compound	space group	system	experimental value	functional	remark	result
β-HGaO₂	-	Mg(Ga), 1 in 8	HGaO2 (α, orthorhombic, Pnma): optical gap = 5.27 eV (direct allowed, sol-gel film on quartz annealed at 300 C, UV-VIS absorption)	r2SCAN	-	calculated maximum gap around the Fermi energy 3.997 eV; calculated E_LUMO − E_HOMO 0.000 eV
LiMoC₂	R3̄m, rhombohedral	(112̄0) face, 9.2 Å film	-	PBEsol	-	calculated band gap 0.0 eV
nickeline (NiAs)	P6₃/mmc, hexagonal	-	a = 3.638, c = 5.059 Å (NiAs type (B8))	r2SCAN	-	cell length a 3.603 angstrom; lattice constant c 5.008 angstrom
Hf3Zr2TiN6	C2/m	(100) surface, 9.5 Å film	-	PBE	-	DOS near E_F (about ±0.2 eV) 0.429 states/eV per atom
SnGe₂N₄	P2₁/m, monoclinic	-	-	SCAN	doubtful	direction-averaged hole mass m_h (harmonic mean) 5.300 m₀
AlBN₂	R3m, rhombohedral	neutral V(N) (next to 1 Al and 3 B), 28-atom cell	-	r2SCAN	-	net magnetic moment of the simulation cell (spin only) 0.999 μ_B; largest local spin magnetic moment μ_spin 0.097 μ_B
WPdGe	P6̄2m, hexagonal	-	-	PET-OMat-S (machine-learned potential)	-	E_f 0.1 eV/atom
Au₂O₃	Fdd2, orthorhombic	(010) face, 9.6 Å film	-	r2SCAN	-	E_vac − E_CBM 6.3 eV
CsPbI3	P4/mbm	-	CsPbI3 (Pnma): volume = 44.51 Å³/atom (295 K, diffraction)	PET-MAD-S 1.6 (machine-learned potential)	-	atomic volume 49 Å^3/atom
AgGaSeTe	Cc	-	-	PBEsol	-	atomic volume 27 Å^3/atom
zinc-blende CdO	-	(110) face, 9.0 Å film	-	PBEsol	-	VBM depth below vacuum 5.7 eV
3C-SiC	F4̄3m, cubic	-	band gap = 2.3 eV (β (cubic, 3C))	HSE06@PBE	-	calculated band gap 2.3 eV
TiTaAl₂	P2/m, monoclinic	Ge(Al) (next to 6 Al, 2 Ta and 4 Ti), 1 in 18	-	PBE	-	DOS near E_F (about ±0.4 eV) 0.865 states/eV per atom
W2Re	Fmmm	(001) surface, 6.6 Å film	-	revPBE	-	density of states at the Fermi level 0.954 states/eV per atom
LaBiO₂I₂	P4mm, tetragonal	ultrathin sheet, 2 layers	-	r²SCAN+rVV10	doubtful	VBM depth below vacuum 6.8 eV
ordered Si₀.₅Ge₀.₅	Imm2, orthorhombic	neutral Si(Ge) (site 4 of 5), 50-atom cell, Ge-rich	-	PBEsol	doubtful: it includes the strain energy of another functional's geometry	energy of formation 0.0 eV
Mg₂HgSeTe₂	I4̄m2, tetragonal	Cu(Hg), 1 in 5	-	PBEsol	-	substitution energy 0.7 eV
GeSnSi2O8	P3	-	-	LAK	doubtful	direction-averaged hole mass m_h (harmonic mean) 3.073 m₀
HfTe2	-	P substituting for Te in a sheet, 1 in 24	-	PBE	-	work function φ 4.9 eV
Au	-	(110) film, about 9 Å thick, with Ni for the outermost Au	-	PBE	-	net magnetization 0.2 μB per atom
ordered W₀.₅Mo₀.₅S₂	Pmma, orthorhombic	-	-	PBE+D3(BJ)	-	E_f -1.0 eV/atom
H4SnN2F2	C2/m	sheet, 1 layer	-	r²SCAN+D3(BJ)	doubtful	direction-averaged hole mass m_h (harmonic mean) 0.849 m₀
CuAu-ordered Al₀.₅Ga₀.₅As	-	-	-	PBEsol	doubtful	atomic volume 23 Å^3/atom
Mg2LiNi3In2	P-4m2	-	-	SevenNet-l3i5 (machine-learned potential)	-	atomic volume 15 Å^3/atom